{"formula": "AlCo2Zr2", "sg": "Immm", "case": "neutral Zr monovacancy, 30-atom cell", "xc": "AM05", "density of states within about 0.4 eV of the Fermi energy [states/eV per atom]": 0.906}
{"formula": "BaPPd (100) surface", "sg": "I4_1md", "case": "6.6 Å film", "xc": "r2SCAN", "mean nearest-neighbor separation [Å]": 2.647, "geometric slab thickness excluding atomic radii [Å]": 5.077, "shortest nearest-neighbor distance [Å]": 2.360}
{"formula": "ordered PbSe0.75Te0.25 (110) surface", "sg": "P4/mmm", "case": "15.5 Å film", "xc": "PBEsol", "calculated band-gap energy [eV]": 0.4}
{"formula": "β-SiZr (100) surface", "case": "9.3 Å film", "xc": "r2SCAN", "E_surf [J/m2]": 2.4}
{"formula": "AlAuHf (11-20) surface", "sg": "P-6m2", "case": "6.6 Å film", "xc": "HSE06", "remark": "doubtful: it includes the strain energy of another functional's geometry", "E_surf [J/m2]": 1.8}
{"formula": "ordered Ga0.5Al0.5N (010) surface", "sg": "Pna2_1", "case": "12.6 Å film", "xc": "r2SCAN", "E_surf [J/m2]": 2.3}
{"formula": "Rh2PdSi2", "sg": "P4/mbm", "case": "neutral Si-on-Rh antisite, 30-atom cell, from the pure elements", "xc": "r2SCAN", "remark": "doubtful: it includes the strain energy of another functional's geometry", "formation enthalpy [eV]": 3.2}
{"formula": "AgInSe2", "sg": "Pna21", "xc": "PET-OMat-S (machine-learned potential)", "mean atomic volume [Å^3/atom]": 29, "measured": "AgInSe2 (I-42d): volume = 27.00 Å³/atom (diffraction)"}
{"formula": "Pt5TlAs", "sg": "P4/mmm", "case": "neutral Pt vacancy (12-fold site), 28-atom cell", "xc": "PBEsol", "density of states within about 0.4 eV of the Fermi energy [states/eV per atom]": 0.277}
{"formula": "Rh2O3(II)-type Al2O3", "xc": "PBEsol+D3(BJ)", "calculated largest E_g near the Fermi energy [eV]": 5.597, "calculated energy of the lowest unoccupied state relative to the highest occupied state [eV]": 5.597, "measured": "Al2O3 (α (corundum), R-3c): band gap = 9.0 eV (approximate value)"}
{"formula": "BaGeSe4Sr", "sg": "P2_1/m", "case": "In dopant on a Ge site, 1 in 4", "xc": "HSE06", "calculated largest E_g near the Fermi energy [eV]": 2.038, "calculated energy of the lowest unoccupied state relative to the highest occupied state [eV]": 0.000}
{"formula": "FeIr2", "sg": "P-3m1", "case": "Co dopant on a Fe site, 1 in 9", "xc": "MACE-MPA-0 (machine-learned potential)", "substitution energy [eV]": 0.1}
{"formula": "SSb4Sc5", "sg": "I4/mmm", "xc": "r²SCAN+D3(BJ)-ATM", "mean atomic volume [Å^3/atom]": 24}
{"formula": "As2CrCuSr (100) surface", "sg": "I-4m2", "case": "4.0 Å film", "xc": "HSE06", "remark": "doubtful", "calculated band-gap energy [eV]": 0.5}
{"formula": "GeLaORh (100) surface", "sg": "P4/nmm", "case": "8.2 Å film", "xc": "HSE06", "calculated band-gap energy [eV]": 0.2}
{"formula": "Mo4Nb3W", "sg": "P4/mmm", "xc": "LDA", "E_form [eV atom⁻¹]": -0.1}